DFT results

compound & space group & system & experiment & functional & volume [Å³/atom] \\
\hline
LaHgF5 & P-6m2 & - & - & r2SCAN & 14.8 \\
Cs2SbBr2Cl4 & P4/mmm & - & - & r2SCAN+rVV10 & 32.0 \\
KH2AsO4 & I4cm & - & - & r2SCAN+rVV10 & 13.5 \\
CoSr2O3Cl & I4mm & - & CoSr2O3Cl (P4/nmm): volume = 15.22 Å³/atom (diffraction) & HSE06 & 17.0 \\
Na2OsNbO6 & R-3 & - & - & r2SCAN & 11.5 \\
samarium tantalum oxynitride (SmTaON2) & P2_12_12_1 & - & - & PBE & 12.9 \\
NdLi4Te3 & R-3m & - & - & r2SCAN & 25.3 \\
SnMgRb2O4 & Pnnm & - & - & r2SCAN+rVV10 & 14.2 \\
Ru2SrSb2 & I4/mmm & - & - & r2SCAN & 22.7 \\
TmPdGa2 & Cmcm & - & volume = 17.85 Å³/atom (diffraction) & PBE & 18.3 \\
tungsten trioxide (WO3) & I4/mcm & - & WO3 (P21/c): volume = 13.24 Å³/atom (diffraction) & PBEsol & 13.9 \\
ScNi4Zn3 & P4/mmm & - & - & PBE & 12.9 \\
Si2CN4 & Pc & no spin & - & r2SCAN & 12.9 \\
Sr3BN3 & P4/mmm & - & - & r2SCAN+rVV10 & 17.3 \\
Cu2RbF7 & Cmmm & - & - & r2SCAN & 13.6 \\
potassium chromium disulfide (KCrS2) & Fd-3m & - & KCrS2 (R-3m): volume = 19.99 Å³/atom (diffraction) & PBE & 20.3 \\
beta-bismuth niobate & - & - & volume = 13.55 Å³/atom (diffraction) & r2SCAN & 13.8 \\
CsBr3 & I4/mcm & - & - & r2SCAN+rVV10 & 39.0 \\
Ti2MgB2O & Cmmm & - & - & PBE & 10.8 \\
Pt2PrNa & Fm-3m & - & - & r2SCAN & 21.1 \\
Na3(CO3)F & R-3c & - & - & r2SCAN & 11.2 \\
lithium perrhenate (LiReO4) & I-4 & - & LiReO4 (P-1): volume = 14.47 Å³/atom (diffraction) & r2SCAN+rVV10 & 21.2 \\
Co2Sr3Ba4O10 & Immm & - & - & r2SCAN & 16.7 \\
Y4Cu7Be2Si7 & P4mm & - & - & PBE & 15.5 \\